First-principles data

We ran PBE on HfGeSi<sub>2</sub>N<sub>4</sub>O<sub>2</sub> (space group P1) and found that its hole conductivity effective mass (directional harmonic mean) is 2.706 m₀.

When HfN (space group P6<sub>3</sub>/mmc) is calculated with MS2, the V/N is 12 A^3/atom. As measured, HfN (Fm-3m) has a volume of 11.53 Å³/atom (diffraction).

When MgGeO<sub>2</sub> (space group P4mm) (at 6 gigapascals) is calculated with LDA (remark: doubtful), the effective mass of electrons is 0.98 m₀.

When PbCd<sub>4</sub>Se<sub>5</sub> (space group C2/m) is calculated with HSE06, the calculated direct gap E<sub>g</sub>,dir is 1.703 eV.

When Sc4GaN5 (space group Immm) (on the lattice of Sc4InN5) is calculated with r2SCAN, the mean distance to the closest neighbouring atom is 2.245 angstrom and the ⟨d<sub>NN</sub>⟩ (Ga site, 6-fold coordination) is 2.239 angstrom.

When TaSbSe<sub>5</sub> (space group P2/m) is calculated with PBE (remark: doubtful: it includes the strain energy of another functional's geometry), the enthalpy of formation is -0.1 eV atom⁻¹.

When PbGe<sub>3</sub> (space group P-6m2) is calculated with PBE, the bulk elastic modulus is 45 GPa.

We ran SevenNet-l3i5 (machine-learned potential) on ordered LiCl<sub>0.2</sub>Br<sub>0.8</sub> (space group I4/mmm) and found that its bulk elastic modulus is 28 GPa.

When Pb<sub>2</sub>ZrTiO<sub>6</sub> (space group Pmm2) is calculated with optB86b-vdW, the calculated direct gap E<sub>g</sub>,dir is 2.328 eV.

When WGeSi (space group I4mm) is calculated with vdW-DF-cx, the electronic density of states at the Fermi level N(E<sub>F</sub>) is 0.142 states/eV per atom.

When Au is calculated with PBEsol, the C<sub>44</sub> is 38.11 GPa, the Poisson's ratio (Voigt–Reuss–Hill average) is 0.429, the isotropic aggregate V<sub>P</sub> is 3.316 km/s, the aggregate shear-wave velocity V<sub>S</sub> is 1.166 km/s and the Debye temperature Θ<sub>D</sub> from the average sound velocity is 152.7 K. In the lab, it shows a C44 of 42 GPa (cubic, single crystal, 296.5 K), a Poisson's ratio of 0.44 (polycrystal, 295 K), a longitudinal speed of sound of 3.24 km/s (293 K, hard drawn), a transverse speed of sound of 1.2 km/s (293 K, hard-drawn) and a Debye temperature of 165 K (fcc, 0 K, calorimetric).

When Cs2AgAlH6 (space group Fm-3m) is calculated with PBE, the N(E) within ~0.2 eV of E<sub>F</sub> is 0.030 states/eV per atom.